Calculated properties

When NaZnP [P4/nmm] is calculated with PBEsol, the volume is 18.3 Å³ per atom.
In experiments on PdSb2 (Pa-3), the volume is 22.45 Å³/atom (diffraction). When PdSb2 [Pa-3] is calculated with PET-OMat-S (machine-learned potential), the volume is 23.6 Å³ per atom.
We ran PBEsol on ZrPtGe2Si2 [C2] and found that its volume is 16.1 Å³ per atom.
When MnFePd6 [P4/mmm] (+1.5% biaxial strain in the (001) plane) is calculated with PBEsol, the volume is 14.3 Å³ per atom.
When Sc4N3F3 [C2] (+1% uniaxial strain along [100]) is calculated with PET-MAD-S 1.6 (machine-learned potential), the volume is 12.9 Å³ per atom.
In the lab, unstrained Li (P63/mmc) shows a volume of 21.34 Å³/atom (78 K, diffraction). We ran PET-MAD-S 1.6 (machine-learned potential) on hcp Li (-2% uniaxial strain along [11-20]) and found that its volume is 21.0 Å³ per atom.
When Zr2Nb3CN4 [Immm] (-2% biaxial strain in the (001) plane) is calculated with PBE, the volume is 11.2 Å³ per atom.
As measured, GeFe2O4 (Fd-3m) has a volume of 10.63 Å³/atom (diffraction). We ran PBE on GeFe2O4 [Fd-3m] (spins ferromagnetic) and found that its volume is 10.9 Å³ per atom.
We ran PBEsol on Zr2GeSiS2 [P-4m2] (-1.6% biaxial strain in the (001) plane) and found that its volume is 16.5 Å³ per atom.
When YSc3AlN5 [Cm] is calculated with SCAN, the volume is 11.6 Å³ per atom.
Measurements on Ag (Fm-3m) find a volume of 17.05 Å³/atom (293 K, diffraction). When body-centered cubic Ag is calculated with PBE+D3, the volume is 17.1 Å³ per atom.
When VFe2Al [Fm-3m] (-2% biaxial strain in the (110) plane) is calculated with PBE, the volume is 11.4 Å³ per atom.
Experimentally, unstrained AlN (P63mc) has a volume of 10.43 Å³/atom (diffraction). We ran PET-OMAD-S+D3(BJ) (machine-learned potential) on AlN [F-43m] (-0.8% biaxial strain in the (001) plane) and found that its volume is 10.2 Å³ per atom.
When CdAg (Pm-3m) is measured, the volume is 18.46 Å³/atom (diffraction). When CdAg [Pm-3m] is calculated with RPBE, the volume is 20.4 Å³ per atom.
We ran LDA on In2PI [P-6m2] and found that its volume is 35.5 Å³ per atom.
We ran PBE on Nb3Mo3PtAl [R3] (-2% uniaxial strain along [0001]) and found that its volume is 16.3 Å³ per atom.
We ran PBE on Al2InGaO6 [R3] (+1% biaxial strain in the (0001) plane) and found that its volume is 10.1 Å³ per atom.
When Ti3VSi4 [Pmmm] is calculated with PBE, the volume is 14.3 Å³ per atom.
We ran PBEsol on InGaAlAs3 [Pmn21] and found that its volume is 24.6 Å³ per atom.
When SnSiO3 [Pm-3m] is calculated with MACE-MPA-0 (machine-learned potential), the volume is 10.4 Å³ per atom.
We ran PET-OMAD-S (machine-learned potential) on AsCoO3 [P4mm] (at 6 GPa) and found that its volume is 9.9 Å³ per atom.
When Ge2BiSb3Te8 [Pm] is calculated with rev-vdW-DF2, the volume is 31.5 Å³ per atom.
When RuCoPtNi [Pmmm] is calculated with PBE (remark: doubtful), the volume is 13.0 Å³ per atom.
When SrAgSBr [P4/nmm] is calculated with r2SCAN, the volume is 25.9 Å³ per atom.
We ran PBE on PdNi3Si4 [Pm] and found that its volume is 13.0 Å³ per atom.
Experimentally, HgSe (F-43m) has a volume of 27.98 Å³/atom (diffraction). We ran r2SCAN+rVV10 on zinc-blende HgSe [F-43m] and found that its volume is 29.2 Å³ per atom.
When Ag2CdGeSe4 [Aem2] is calculated with PET-OMat-S (machine-learned potential), the volume is 27.4 Å³ per atom.
We ran PBE on FeCoF2Cl2 [Cmmm] and found that its volume is 15.8 Å³ per atom.
As measured, unstrained ZrO2 (Pca21) has a volume of 11.28 Å³/atom (diffraction). We ran PET-OMat-S (machine-learned potential) on ZrO2 [Pca21] (-1.2% biaxial strain in the (100) plane) and found that its volume is 11.4 Å³ per atom.
When Hf3TiN4 [Pm-3m] (-1% biaxial strain in the (111) plane) is calculated with SevenNet-0 (machine-learned potential), the volume is 11.2 Å³ per atom.
When Ti2NbN3 [P-3m1] (+0.75% uniaxial strain along [0001]) is calculated with PET-OMat-S (machine-learned potential), the volume is 10.1 Å³ per atom.
When CdHg2Zn2S5 [Imm2] is calculated with PET-MAD-S 1.6 (machine-learned potential), the volume is 23.1 Å³ per atom.